Compound	Space group	System	Functional	Remark	Theoretical bandgap energy [eV]	experiment
InS	Pnnm	-	HSE06+D3(BJ)	doubtful: the result may owe much to the strain of another method's geometry	2.23	band gap = 1.9 eV (orthorhombic)
cubic O<sub>3</sub>SrTi	-	+1% biaxial strain in the (110) plane	GW (G0W0@PBE)	-	3.10	unstrained O3SrTi (Pm-3m): band gap = 3.2 eV (powder, photoelectrochemical photocurrent spectrum)
Al<sub>2</sub>Cu<sub>3</sub>O<sub>6</sub>Sc	C2/m	-	PBE	-	2.04	-
TaNbP4	Cm	+1.5% uniaxial strain along [100]	r2SCAN	-	0.00	-
PtSeTe	P3m1	-	SCAN	-	0.00	-
Cs3ScCl6	Fm-3m	-	B3LYP	-	5.98	-
Cd<sub>2</sub>HgS<sub>2</sub>Se	P3m1	at 2 GPa	HSE06@PBE	-	1.01	-
2H-CuGaO<sub>2</sub>	-	-	r2SCAN	-	1.29	CuGaO2 (phase not stated): optical gap = 3.6 eV (direct absorption edge, at F and L points)
2H-GeSi	-	-	MS2	-	0.82	Si0.5Ge0.5 (alloy, amorphous): optical gap = 1.45 eV (film, hydrogenated a-Si,Ge:H, about 50 at.% Ge, glow discharge, Tauc plot)
Mg<sub>3</sub>O<sub>4</sub>Zn	Pm-3m	+2.25% shear strain between [001] and [110]	PBE	-	1.99	-
cubic O<sub>3</sub>PbTi	Pm-3m	started as Pm-3m	GW (G0W0@PBE)	-	2.83	-
rhombohedral BaTiO3	R3m	+3% shear strain between [0001] and [11-20]	PBE	-	2.39	BaTiO3 (P4mm): band gap = 3.3 eV (n-type)
Co<sub>2</sub>MoSi<sub>6</sub>	P-3m1	at 5 GPa	LDA (VWN)	-	0.00	-
S<sub>2</sub>Sc<sub>2</sub>Se	P-3m1	-	RPBE	-	1.17	-
Cd<sub>2</sub>O<sub>4</sub>SnZn	Pmm2	-1.5% uniaxial strain along [001], other dimensions held	HSE06@PBE	-	1.41	-
BiSb3Se2Te4	Imm2	at 1 GPa	r2SCAN	-	0.00	-
Cd<sub>3</sub>HgS<sub>2</sub>Se<sub>2</sub>	P3m1	+3% biaxial strain in the (0001) plane	HSE06@PBE	-	0.98	-
chalcopyrite MgN<sub>2</sub>Si	-	+0.5% uniaxial strain along [001]	SCAN	-	4.02	unstrained MgN2Si (wurtzite-type superstructure, orthorhombic, Pna21): band gap = 5.6 eV (powder, X-ray absorption and emission spectroscopy)
WReS2Te2	Pm	-	PBEsol	-	0.00	-
Cd<sub>2</sub>GeLi<sub>4</sub>S<sub>8</sub>Sn	Pm	-	PBE	-	2.18	-
AlGa<sub>3</sub>P<sub>4</sub>	R3m	at 4.5 GPa	PBE+D3(BJ)	-	1.43	-
A15 PbV<sub>3</sub>	-	+1.6% uniaxial strain along [111], other dimensions held	LDA	-	0.00	unstrained PbV3 (A15, Pm-3n): band gap = 0 eV (a metal, no gap)
BiLi<sub>2</sub>NbO<sub>6</sub>	R-3	-	HSEsol	-	2.52	-
AlTaO4	C2/m	-2.4% biaxial strain in the (001) plane	PBE0@PBE	-	6.73	-
Au<sub>3</sub>Se<sub>2</sub>TaTe<sub>2</sub>	Cmm2	-	HSE03	-	1.32	-
MoSnS4	P-6m2	-	r2SCAN	-	0.22	-
Co<sub>2</sub>Ge<sub>4</sub>NiZr	Pm	-	PBEsol	-	0.00	-
Hf<sub>2</sub>LaO<sub>7</sub>Y	Imma	-1% biaxial strain in the (100) plane	PBE0@PBE	-	6.21	-
AlAs<sub>2</sub>Ga<sub>3</sub>Sb<sub>2</sub>	P-4m2	-	PBEsol0	-	1.60	-
CdHgTe<sub>4</sub>Zn<sub>2</sub>	I-4	+2.25% uniaxial strain along [110]	HSE06@PBE	-	1.25	-
AlGa<sub>2</sub>N<sub>3</sub>	P3m1	-	GW (G0W0@PBE)	-	3.63	AlGa2N3 (alloy, P63mc): band gap = 4.09 eV (film, photoluminescence peak)
BMoW	P3m1	on the lattice of WMoC	PBE	-	0.00	-